Computed values

Crystal; Space group; System; Functional; Remark; Result; experiment
hexagonal BaNiGa; P63/mmc; -; MACE-MPA-0 (machine-learned potential); -; V/N 26.0 Å3/atom; -
InAl2P2Sb; P3m1; -; DFT (PBEsol); -; lowest optical-branch frequency at the BZ center (negative for an imaginary mode) 40.23 cm⁻¹; -
Ag3SeF; R3; -; PBEsol+D3; doubtful: it relaxed to a cell whose proportions differ from the given one's by over 8%; lowest optical-branch frequency at the BZ center (negative for an imaginary mode) 66.76 cm⁻¹; -
rhombohedral TaHfCN; R3m; -; r2SCAN+SOC; -; V/N 11.4 Å3/atom; -
rhombohedral IrNi2Ag; R-3m; -; DFT (r2SCAN); -; lowest optical-branch frequency at the BZ center (negative for an imaginary mode) 64.27 cm⁻¹; -
tetradymite (Bi2Te2S); R-3m; under +1.2% shear between [11-20] and [0001]; r2SCAN+rVV10; -; theoretical lowest direct bandgap 0.572 eV; unstrained Bi2Te2S (R-3m): band gap = 0.22 eV (polycrystal, from the Seebeck coefficient against temperature)
tetragonal LaPd5Sn2; I4/mmm; -; vdW-DF-C09; -; electronic density of states near the Fermi level (within about 0.4 eV) 0.354 states/eV per atom; -
cubic Ti4Pt4SnSi3; P-43m; -; TM; -; "hole conductivity effective mass (directional harmonic mean) 0.740 m_e; ΔH_mix relative to TiPtSn (F-43m) and TiPtSi (F-43m) 21.26 meV atom⁻¹"; -
monoclinic K2Pb2S3; C2/m; -; DFT (r2SCAN); -; formation energy -0.94 eV/atom; -
SrY2Te4; P2/m; -; DFT (r2SCAN); -; V/N 37.1 Å3/atom; -
tetragonal Be2SnGeAs4; I-4; under biaxial strain of +2% in the (001) plane; WC; -; theoretical bandgap energy 0.56 eV; -
tetragonal Ba2LuAgO4; P4/mmm; -; DFT (PBEsol); doubtful: two programs disagree under PBEsol; lowest optical-branch frequency at the BZ center (negative for an imaginary mode) 27.72 cm⁻¹; -
monoclinic CaIn4Bi2; C2/m; -; hybrid DFT (HSE06); -; theoretical bandgap energy 0.00 eV; -
orthorhombic SrB2S4; Cccm; -; DFT (LDA); doubtful: it includes the strain energy of another functional's geometry; formation energy -1.08 eV/atom; -
L12 VPd3; -; under biaxial strain of +1.6% in the (111) plane; WC; not the ground state; net spin moment 0.31 Bohr magnetons per atom; -
rhombohedral CdIn4P4S; R3m; -; DFT (PBEsol); -; effective mass of electrons 0.05 m_e; -